Simulation summary

crystal; symmetry; system; method; remark; result; observed
NaSr2InI6; R3, No. 146; -; r2SCAN; -; electron effective mass 0.84 electron masses; -
In2Ga2S5Se; C2, No. 5; -4.5% uniaxial strain parallel to [100]; HSE06; -; "lattice constant a 10.66 Å; lattice constant b 6.594 Å; lattice constant c 6.854 Å; density 4.954 g/cm³; mean distance to the nearest neighbour 2.454 Å; shortest distance from In to its first shell of neighbours 2.500 Å"; -
Fr2K6Te3Se; Fmm2, No. 42; -; SCAN; -; hole mass (harmonic mean over directions) 1.803 m_e; -
LiSe8; C2/m, No. 12; -; r2SCAN+D3(BJ); -; volume 25.3 Å³ per atom; -
Pb4CdTe5; Immm, No. 71; -; PET-OMat-S (machine-learned potential); -; volume 34.1 Å³ per atom; -
Sc2HfNbGe2; P-4m2, No. 115; -; HSE06; -; theoretical band gap 0.00 eV; -
ZnGa2Se4; P-42m, No. 111; -; LDA; without LO-TO splitting; highest zone-center phonon 274 cm⁻¹; ZnGa2Se4 (alloy, I-42m): highest zone-centre phonon = 265.3 cm⁻¹ (Raman)
Al6PAs5; C222, No. 21; -; B1WC; -; theoretical smallest direct gap 2.147 eV; -